Computed values

LiAg2Cl2Br (space group P3m1), (0001) in-plane biaxial strain of +3%, no out-of-plane cell relaxation by DFT-PBEsol → average nearest-neighbor distance 2.736 angstrom, minimum first-shell distance around Cl 2.656 angstrom, maximum first-shell Cl–neighbour separation r_max 2.799 angstrom
SnVSSe3 (space group P3m1) by TPSS → electronic density of states near the Fermi level (within about 0.2 eV) 0.551 states/eV per atom, degree of spin polarisation around EF 69.91 %, largest local magnetic moment (spin contribution) 1.327 μ_B
Pb4Ge3Sn (space group R3m) by PET-MAD-S 1.6 (machine-learned potential) → G_Hill 16.42 GPa, VRH Young's modulus 43.64 GPa, stiffness matrix element C11 67.73 GPa, stiffness matrix element C12 31.47 GPa, stiffness matrix element C13 28.01 GPa, stiffness matrix element C33 71.49 GPa
In3Ag5Cu2 (space group Pm), at p = 1.5 GPa by DFT (r2SCAN) → mean atomic volume 18 A^3/atom
LaNi2P2 (space group I4/mmm) by MACE-MPA-0 (machine-learned potential) → mean atomic volume 15 A^3/atom [measured: volume 15.47 Å³/atom (diffraction)]
ZrHfNi4Si4 (space group Cmmm), -1% axial strain in the [010] direction by DFT-PBEsol → maximum first-shell Zr–neighbour separation r_max 3.027 angstrom, average lateral strain 0.403 %
HfTaFe4 (space group P-3m1) by DFT-PBE → enthalpy of formation -0.3 eV per atom
TiNiLa2O6 (space group P4/mmm) by DFT (LDA) → magnetic moment per atom 0.1 μB per atom
Al2PAs (space group P3m1), (11-20) biaxial strain, ε = -3% by GFN1-xTB (tight binding) → mean atomic volume 21 A^3/atom
MoWP2I2 (space group Pmc2_1), +1% axial strain in the [001] direction by r2SCAN+rVV10 → electronic density of states near the Fermi level (within about 0.4 eV) 0.550 states/eV per atom
cubic RuSe2 by DFT-PBE → mean atomic volume 18 A^3/atom [measured: volume 17.41 Å³/atom (diffraction)]
HFeO2 (space group P-1), at p = 6 GPa by DFT-PBEsol → a-axis lattice constant 3.036 angstrom, b-axis lattice constant 3.745 angstrom, unit cell dimension c 6.057 angstrom, mass density 4.427 g/cm^3, average nearest-neighbor distance 1.554 angstrom, minimum first-shell distance around H 1.196 angstrom [measured: HFeO2 (goethite (α), Pnma) at ambient pressure: density 4.27 g/cm³]
GeCrTe3 (space group R-3), -2% biaxial strain in the (0001) plane by PBE+D3(BJ) → magnetic moment per atom 0.6 μB per atom [measured: unstrained GeCrTe3 (layered van der Waals honeycomb, R-3): saturation moment per atom 0.6 μB (single crystal, 2 K, isothermal magnetization)]
ε-ZrH2 (space group I4/mmm) by DFT-PBE → electronic density of states near the Fermi level (within about 0.2 eV) 0.212 states/eV per atom, mean Fermi velocity ⟨vF⟩ 4.277 10⁵ m/s
NbZrPb2O6 (space group Pmm2) by DFT-PBE → mass density 8.024 g/cm^3, average nearest-neighbor distance 2.127 angstrom, a-axis lattice constant 4.161 angstrom, b-axis lattice constant 5.856 angstrom, unit cell dimension c 5.899 angstrom, average of the 6 shortest interatomic distances from the Nb site 2.056 angstrom
willemite-II Si3N4 by PET-OMat-S+D3(BJ) (machine-learned potential) → enthalpy of formation -1.2 eV per atom [measured: Si3N4 (β, P63): formation enthalpy -852 kJ/mol]